Sr2Ca2As2O in Cmm2, -1% biaxial strain in the (100) plane by DFT-r2SCAN -> hole effective mass mh* harmonically averaged over directions 0.572 mₑ, strain energy Es 1.966 meV per atom, average in-plane stress (tensile positive) -1.201 GPa
ordered InP0.5Sb0.5 in R3m, at 2 GPa by DFT-PBE -> average volume per atom 30.3 Å³/atom
CuGaW2O8 in P2 by DFT-HSE06 -> theoretical lowest direct band-gap energy E_dir 1.368 eV
VCo2NiSi2 (vanadium cobalt nickel silicide) in Pmc21, +1.6% isotropic strain within the (001) plane by DFT (LDA) -> magnetic moment 0.32 μB per atom
RhPtO4 (rhodium platinum oxide) in Pmmm, -1.2% isotropic strain within the (001) plane by SevenNet-0 (machine-learned potential) -> average volume per atom 11.0 Å³/atom
Cd5 Hg1 Se3 Te3 in Cm, uniaxial strain ε = +0.5% along [100] by DFT (LDA) -> theoretical VBM–CBM gap 0.00 eV
ZrWSi4 (zirconium tungsten silicide) in Amm2 by PET-OMat-S (machine-learned potential) -> isotropic shear modulus μ (Hill approximation) 65.35 GPa, polycrystalline Young's modulus (Hill) 170.6 GPa
Ba2SnPbO6 (barium tin lead oxide) in P4/mmm by revTPSS (remark: doubtful) -> electronic DOS in a window of about ±0.2 eV centered on the Fermi energy 0.041 states/eV per atom
CoPd3 intermetallic in P4/mmm by rSCAN -> theoretical VBM–CBM gap 0.00 eV
LaYO3 (lanthanum yttrium oxide) in P3m1, uniaxial strain ε = -2.25% along [1-100] by DFT-PBE -> average transverse strain 1.209 %
Ni2Ag3Cu2Ga intermetallic in Pmmm, -3% isotropic strain within the (001) plane by DFT-PBE -> a-axis lattice constant 3.705 Å, b 3.927 Å, c 7.645 Å, crystallographic density Dx 9.520 g/cm³, mean distance to the closest neighbouring atom 2.631 Å, minimum first-shell coordination distance d_min of Cu 2.648 Å
Zn4SeTe3 in R3m by DFT-PBEsol -> electron effective mass m* 0.09 mₑ
In2YAlN4 (indium yttrium aluminum nitride) in P1 by PET-OMat-S+D3(BJ) (machine-learned potential) -> average volume per atom 14.7 Å³/atom
Ba3 N1 P1 in Pm-3m, at the lattice parameters of Sr3NP by MACE-MPA-0 (machine-learned potential) -> polycrystalline longitudinal sound velocity 4.522 km s⁻¹, polycrystalline shear wave velocity 2.278 km s⁻¹, Debye temperature (elastic) 256.1 K
MoNbN2 (molybdenum niobium nitride) in P-6m2, uniaxial strain ε = -0.8% along [0001] by DFT-PBE -> a-axis lattice constant 2.962 Å, c 5.458 Å, crystallographic density Dx 8.684 g/cm³, mean distance to the closest neighbouring atom 2.180 Å, minimum first-shell coordination distance d_min of Mo 2.173 Å, longest Mo–X distance (X = first-shell neighbor) 2.173 Å
ordered CdS0.75Se0.25 in P3m1 by DFT-PBEsol (remark: doubtful) -> total (electronic + ionic) dielectric constant 10.3
ordered Sn0.2Si0.3Ge0.5 in I-4m2 by GFN1-xTB (tight binding) -> bulk modulus 72 GPa
InSn intermetallic in Pm-3m by DFT-PBEsol -> electronic DOS in a window of about ±0.2 eV centered on the Fermi energy 0.511 states/eV per atom, ⟨vF⟩ 13.34 10⁵ m/s, ΔE relative to C222 -6.74 meV per atom
BaBi2Te4 (barium bismuth telluride), 2D sheet by DFT-r2SCAN -> valence band maximum below the vacuum level 5.97 eV
GeTeO4 in Cmmm by SevenNet-l3i5 (machine-learned potential) (remark: without LO-TO splitting) -> highest phonon wavenumber at q = 0 (without LO–TO splitting) 622 1/cm
Cs2ScTlCl6 (cesium scandium thallium chloride) in Fm-3m, -0.8% isotropic strain within the (001) plane by DFT-PBEsol -> electron effective mass m* 1.61 mₑ
ordered GeS0.5Se0.5 in Pmn21, +1.5% isotropic strain within the (010) plane by rev-vdW-DF2 -> theoretical VBM–CBM gap 1.14 eV; vs lab value: unstrained GeS0.5Se0.5 (alloy, Pnma): band gap = 1.28 eV (optical absorption)
rock-salt SiC in Fm-3m, uniaxial strain ε = +2.4% along [111] by PET-OMat-S (machine-learned potential) -> strain energy Es 11.19 meV per atom, tension-positive uniaxial stress 16.79 GPa
MnAl2Te4 (manganese aluminum telluride) in Fmm2, -2.4% biaxial strain in (001), no Poisson relaxation by DFT-PBE -> electron effective mass m* 0.57 mₑ
Al2 As2 Bi1 In1 in P3m1 by r2SCAN+SOC -> average volume per atom 27.5 Å³/atom
MoCoB in Pnma, -1% biaxial strain in the (010) plane by DFT-PBE -> a-axis lattice constant 5.682 Å, b 3.270 Å, c 6.540 Å, crystallographic density Dx 9.055 g/cm³, mean distance to the closest neighbouring atom 2.181 Å, minimum first-shell coordination distance d_min of B 2.082 Å; vs lab value: MoCoB (Pnma): a = 5.741, b = 3.232, c = 6.634 Å (diffraction, on the paper's own axes)
Ca2 O8 Te1 W1 in I-4, -3% biaxial strain in (100), no Poisson relaxation by DFT-r2SCAN -> mean distance to the closest neighbouring atom 1.904 Å, minimum first-shell coordination distance d_min of O 1.796 Å, longest O–X distance (X = first-shell neighbor) 1.824 Å
AuI (gold iodide) in P42/ncm, +4.5% biaxial strain in (001), no Poisson relaxation by PBE+D3(BJ) -> theoretical lowest direct band-gap energy E_dir 1.925 eV
Fe2Co6NiSi3 (iron cobalt nickel silicide) in I4/mmm, uniaxial strain ε = +2% along [100] by DFT-PBEsol -> magnetic moment 1.00 μB per atom
In2Ga3AlP6 in Cm by HSE06@PBE -> theoretical VBM–CBM gap 1.78 eV
rock-salt SnTe in Fm-3m, -1% isotropic strain within the (110) plane by DFT-HSE06 -> theoretical VBM–CBM gap 0.00 eV; vs lab value: unstrained SnTe (NaCl type, Fm-3m): band gap = 0.18 eV (300 K)
Sr2BiTaO6 (strontium bismuth tantalum oxide) in I4/m by DFT-PBE -> formation energy from the elements -2.49 eV per atom